DFT results

strontium platinum antimonide SrPtSb (P-6m2, hexagonal), +0.75% (0001) biaxial strain; DFT (PBE); volume 27.8 Å³ per atom
Sc2O2Te (I4/mmm, tetragonal); r2SCAN meta-GGA; volume 16.3 Å³ per atom
strontium lead ruthenium oxide SrPbRu2O6 (Imm2, orthorhombic); r2SCAN meta-GGA; density of states within about 0.2 eV of the Fermi level 0.292 states/eV per atom; spin polarisation near the Fermi level -94.11 %; largest spin moment on one atom 1.439 μB
manganese silver zinc oxide Mn3Ag4ZnO8 (C2/m, monoclinic); PBE+U; volume 12.1 Å³ per atom
PbSiCSn (P3m1, trigonal), constrained to the GeSiCSn lattice; rev-vdW-DF2; theoretical band gap 0.00 eV
cubic TiPbO3, Pmmm initial structure; DFT-LDA; bulk modulus 207 GPa [measured: TiPbO3 (tetragonal perovskite, P4mm): bulk modulus 82.4 GPa (298 K, Birch-Murnaghan fit with K0' fixed at 4, high-pressure X-ray diffraction)]
ordered AlP0.5As0.5 (R3m, rhombohedral); DFT (PBEsol); elastic constant C13 42.20 GPa; elastic constant C33 153.3 GPa; elastic constant C44 37.35 GPa; Poisson's ratio (Hill average) 0.272; Vickers hardness (empirical estimate) 6.417 GPa; longitudinal speed of sound in a polycrystal 6.652 km/s
tantalum silicide Ta2Si (P-3m1, trigonal); WC; density of states within about 0.2 eV of the Fermi level 0.413 states/eV per atom; mean Fermi velocity 4.790 10⁵ m/s
ordered Hf0.4Zr0.6O2 (R-3m, rhombohedral), +3% (11-20) biaxial strain; DFT (PBE); lattice constant c 45.49 Å; density 7.660 g/cm³; mean distance to the nearest neighbour 2.203 Å; shortest distance from O to its first shell of neighbours 2.196 Å; longest distance from O to its first shell of neighbours 2.296 Å; strain normal to the (11-20) plane -2.564 %
BN (Fmm2, orthorhombic), -3% uniaxial deformation along [001], cell otherwise fixed; rev-vdW-DF2; energy relative to the unstrained cell 23.50 meV/atom; uniaxial stress, positive in tension -28.37 GPa
Ta3VO10 (Pm); DFT-LDA; shortest distance from V to its first shell of neighbours 1.670 Å; longest distance from V to its first shell of neighbours 1.930 Å
cubic perovskite ZrBaO3; MACE-MPA-0 (machine-learned potential); volume 15.4 Å³ per atom [measured: volume 14.73 Å³/atom (diffraction)]
Mg3ZnO4 (Cmmm), -2% biaxial strain in the (001) plane; DFT (PBEsol); longest distance from Mg to its first shell of neighbours 2.105 Å; strain normal to the (001) plane 1.161 %
Sn2Ge2SSe3 (Pm, monoclinic); r2SCAN+rVV10; lattice constant a 4.571 Å; lattice constant b 3.912 Å; lattice constant c 11.16 Å; density 5.423 g/cm³; mean distance to the nearest neighbour 2.580 Å; β of the conventional cell 90.02 °
NbMoS4 (P-6m2), +3% biaxial strain in the (0001) plane; WC; density of states at the Fermi level 0.481 states/eV per atom
BiVO2F2 (C2/c, monoclinic); PBE+U; volume 14.6 Å³ per atom
magnesium chloride MgCl2, 2D sheet; DFT-LDA; theoretical band gap 6.05 eV
ScB3N4 (Imm2, orthorhombic), under an applied pressure of 3 GPa; GFN1-xTB (tight binding) (remark: doubtful: it relaxed to a cell whose proportions differ from the given one's by over 8%); theoretical band gap 0.78 eV
Sr2ZrTiO6 (Amm2), at 2 GPa; DFT (PBE); theoretical smallest direct gap 3.040 eV
ordered Mg0.75Zn0.25Se (P4/mmm, tetragonal); DFT-LDA; lowest optical phonon at the zone centre (negative if imaginary) -31.77 cm⁻¹
potassium vanadium oxide K2V3O8 (P4bm, tetragonal); PBE+U; lattice constant a 9.025 Å; lattice constant c 5.501 Å [measured: a = 8.87, c = 5.2 Å (fresnoite structure, tetragonal, 300 K, diffraction)]
Ge4SSeTe2, 2D sheet; HSE06@PBE; theoretical band gap 0.82 eV
delta-HfN, -2.4% (001) biaxial strain; PET-OMat-S (machine-learned potential); volume 11.2 Å³ per atom [measured: unstrained HfN (Fm-3m): volume 11.53 Å³/atom (diffraction)]
CaZn2 intermetallic (P6/mmm, hexagonal), +1% (0001) biaxial strain; DFT (PBE) (remark: doubtful); energy relative to the unstrained cell 0.644 meV/atom
SnZrGeSi3N8 (R3m, rhombohedral), +2.4% [0001] uniaxial strain; DFT (PBEsol); volume 10.4 Å³ per atom
niobium vanadium nitride Nb2VN3 (P-6m2, hexagonal), +1.2% (0001) biaxial strain; DFT (PBEsol); density of states within about 0.4 eV of the Fermi level 0.222 states/eV per atom; energy relative to the unstrained cell 6.399 meV/atom; mean in-plane stress, positive in tension 8.712 GPa
rhombohedral Al4C3, (0001)-plane biaxial strain: +1.6%, cell clamped out of plane; PW91 (remark: doubtful); mean electron effective mass 0.34 electron masses
GaB2N3 (Cmcm, orthorhombic); r2SCAN+rVV10; mean electron effective mass 0.52 electron masses
ordered Sc0.8Al0.2N (Immm, orthorhombic), +4.5% (001) biaxial strain; MACE-MPA-0 (machine-learned potential); energy relative to the unstrained cell 60.75 meV/atom; mean in-plane stress, positive in tension 18.60 GPa
Ni3CoGe2Si2 (Pm, monoclinic), +1.2% (001) biaxial strain; SevenNet-0 (machine-learned potential); volume 12.8 Å³ per atom
Zn2Cd4SeTe5 (Pmm2), +1.6% biaxial strain in the (010) plane; DFT-LDA; mean electron effective mass 0.04 electron masses
cubic perovskite KNiF3 (Pm-3m), +3% biaxial strain in the (001) plane; PBEsol+U; largest spin moment on one atom 1.742 μB [measured: unstrained KNiF3 (cubic, Pm-3m): ordered moment 2.2 μB (for Ni, 4.2 K)]